{"compound": "In4C4PH12ClF12", "space_group": "F-43m", "method": "HSEsol", "calculated band gap [eV]": 0.60}
{"compound": "KVO3", "space_group": "Pbcm", "method": "r2SCAN", "calculated band gap [eV]": 3.43, "measured": "band gap 3.1 eV (powder, 295 K, diffuse reflectance)"}
{"compound": "Li2Se2O7", "space_group": "P-1", "method": "HSE06", "calculated band gap [eV]": 5.56}
{"compound": "monoclinic SiS2", "space_group": "No. 14", "method": "HSE06", "calculated band gap [eV]": 3.95}
{"compound": "Ti7Ge", "space_group": "C2/m", "system": "no spin", "method": "r2SCAN", "calculated band gap [eV]": 0.00}
{"compound": "cubic Rb2NaScBr6", "space_group": "No. 225", "method": "HSE06", "calculated band gap [eV]": 4.52}
{"compound": "monoclinic SbS2", "space_group": "No. 4", "method": "G0W0 with spin-orbit coupling", "calculated band gap [eV]": 1.90}
{"compound": "monoclinic SrBiNbO5", "space_group": "No. 8", "method": "r2SCAN", "calculated band gap [eV]": 2.92}
{"compound": "GaZrO4", "space_group": "P-1", "method": "r2SCAN", "calculated band gap [eV]": 1.19}
{"compound": "Sc3Al5O12", "space_group": "Ia-3d", "method": "GW (G0W0@r²SCAN)", "calculated band gap [eV]": 7.04}
{"compound": "triclinic In2TeSe5", "space_group": "No. 1", "method": "r²SCAN+rVV10", "calculated band gap [eV]": 0.24}
{"compound": "monoclinic LaIn3O6", "space_group": "No. 14", "method": "r2SCAN", "calculated band gap [eV]": 2.75}
{"compound": "In3C2", "space_group": "P4/mmm", "method": "r2SCAN", "calculated band gap [eV]": 0.00}
{"compound": "triclinic Ba4Fe5Ga3O16", "space_group": "No. 1", "method": "HSE06", "calculated band gap [eV]": 4.62}
{"compound": "monoclinic SnGeS2", "space_group": "No. 4", "method": "r2SCAN", "calculated band gap [eV]": 1.84}
{"compound": "monoclinic RbBe(BF4)F2", "space_group": "No. 6", "method": "HSE06", "calculated band gap [eV]": 9.12}
{"compound": "Al3C", "space_group": "P21/c", "method": "r2SCAN", "calculated band gap [eV]": 0.00}
{"compound": "trigonal MnS", "space_group": "No. 164", "method": "HSE06", "calculated band gap [eV]": 3.15}
{"compound": "tetragonal TaRh6Sb", "space_group": "No. 139", "method": "r2SCAN", "calculated band gap [eV]": 0.00}
{"compound": "CaSc2Ni", "space_group": "Pmc21", "method": "r2SCAN", "calculated band gap [eV]": 0.00}
{"compound": "rhombohedral ZnSeF6", "space_group": "No. 148", "method": "r²SCAN+rVV10", "calculated band gap [eV]": 5.42}
{"compound": "cubic ScIrSb", "space_group": "No. 216", "method": "r2SCAN", "calculated band gap [eV]": 0.00}
{"compound": "tetragonal LiScO2", "space_group": "No. 141", "method": "DD-RSH-CAM", "calculated band gap [eV]": 7.45}
{"compound": "chalcopyrite MgSiAs2", "space_group": "I-42d", "method": "HSE06", "calculated band gap [eV]": 1.81, "measured": "optical gap 1.83 eV (at an unstated temperature)"}